In7Te10 (R32): calculated and measured properties

Lattice constant a
- calculated, HSE06 hybrid DFT: 15.32 Å
- calculated, DFT (PBEsol): 14.86 Å
- calculated, r2SCAN meta-GGA: 15.27 Å
- calculated, DFT (PBE): 15.44 Å
- lab: 14.873 Å (diffraction)

Volume
- calculated, r2SCAN+rVV10: 36.32 Å³/atom
- calculated, HSE06 hybrid DFT: 38.28 Å³/atom
- calculated, PET-MAD-S 1.6 (machine-learned potential): 37.45 Å³/atom
- calculated, HSE06+D3: 33.99 Å³/atom
- calculated, MACE-MPA-0 (machine-learned potential): 39.53 Å³/atom
- calculated, PET-OMat-S (machine-learned potential): 39.14 Å³/atom
- calculated, r2SCAN meta-GGA: 38.02 Å³/atom
- calculated, DFT (PBE): 39.21 Å³/atom
- calculated, SevenNet-l3i5 (machine-learned potential): 39.73 Å³/atom
- calculated, DFT (PBEsol): 35.41 Å³/atom
- lab: 35.52 Å³/atom (diffraction)

Lattice constant c
- calculated, DFT (PBE): 19.36 Å
- calculated, DFT (PBEsol): 18.88 Å
- calculated, HSE06 hybrid DFT: 19.19 Å
- calculated, r2SCAN meta-GGA: 19.21 Å
- lab: 18.91 Å (diffraction)